DFT results

Ni3Cd3Te4 (space group Pm) by DFT-PBEsol => volume 22.1 Å³ per atom
AgTaO3 (space group R-3c) by revTPSS => volume 12.2 Å³ per atom [experiment: AgTaO3 (R3c): volume 12.10 Å³/atom (diffraction)]
Zn5S4Te (space group I-4m2) by PET-OMat-S (machine-learned potential) => volume 21.9 Å³ per atom
Li2Si2O5 (space group Ccc2) by DFT-PBE => volume 11.7 Å³ per atom [experiment: volume 11.23 Å³/atom (293 K, diffraction)]
SrAl3Ga (space group Cccm) by DFT-PBE => volume 22.3 Å³ per atom
MnFePt2 (space group P4/mmm) by MACE-MPA-0 (machine-learned potential) (remark: not the ground state) => volume 14.4 Å³ per atom
Cd (space group R-3m) by DFT-PBEsol => volume 21.1 Å³ per atom [experiment: Cd (P63/mmc): volume 21.59 Å³/atom (diffraction)]
cubic ReO3, external pressure of 5 GPa by optB88-vdW => volume 13.0 Å³ per atom [experiment: ReO3 (Pm-3m) at ambient pressure: volume 13.02 Å³/atom (diffraction)]
wurtzite GaSb (space group P6_3mc) by DFT-PBE => volume 30.0 Å³ per atom
Co2OS (space group P-6m2) by DFT-PBEsol => volume 10.0 Å³ per atom
ScMg2Se3F (space group P-6m2), +3% biaxial strain in the (0001) plane by CHGNet 0.3.0 (machine-learned potential) => volume 19.4 Å³ per atom
4H-SiC, ε_[0001] = -0.8%, uniaxial by GFN1-xTB (tight binding) => volume 11.2 Å³ per atom [experiment: unstrained SiC (R3m): volume 10.36 Å³/atom (diffraction)]
Bi2S3 (space group R-3m), ε_[11-20] = -1%, uniaxial by PBE+D3(BJ) => volume 25.3 Å³ per atom [experiment: unstrained Bi2S3 (Pnma): volume 25.35 Å³/atom (diffraction)]
SnCaHf2O6 (space group Amm2) by vdW-DF => volume 14.7 Å³ per atom
CdZnAsI (space group R3m) by PET-MAD-S 1.6+D3(BJ) (machine-learned potential) => volume 30.1 Å³ per atom
HfGeTi2S8 (space group Pmm2) by r²SCAN+rVV10 => volume 21.3 Å³ per atom
cubic PbTiO3 (space group Pm-3m), optimization started from an orthorhombic Pmmm cell by DFT-PBE => volume 12.5 Å³ per atom [experiment: PbTiO3 (P4mm): volume 12.62 Å³/atom (298 K, diffraction)]
ordered Sn0.5Ge0.5O2 (space group Pmn2_1), -3% (010) biaxial strain by DFT-PBE => volume 10.9 Å³ per atom
LuNi4P2 (space group P42/mnm), -0.75% biaxial strain in the (100) plane by MACE-MPA-0 (machine-learned potential) => volume 12.6 Å³ per atom
low cristobalite (SiO2) by Vashishta (force field) => volume 13.5 Å³ per atom [experiment: volume 14.11 Å³/atom (10 K, diffraction)]
PtNi3Cu2Al4 (space group P3m1), +0.5% biaxial strain in the (10-10) plane by EAM (force field) => volume 14.9 Å³ per atom
ordered Mg0.25Cd0.25Zn0.5O (space group P3m1), P3m1 atomic arrangement with 20% mixed pairs by DFT (LDA) => volume 12.6 Å³ per atom
LiInBr4 (space group Cmmm) by SevenNet-0+D3(BJ) (machine-learned potential) => volume 28.1 Å³ per atom
AlB2-type ScB2, ε_[1-100] = -0.5%, uniaxial by MACE-MPA-0 (machine-learned potential) => volume 10.0 Å³ per atom [experiment: unstrained ScB2 (P6/mmm): volume 10.08 Å³/atom (diffraction)]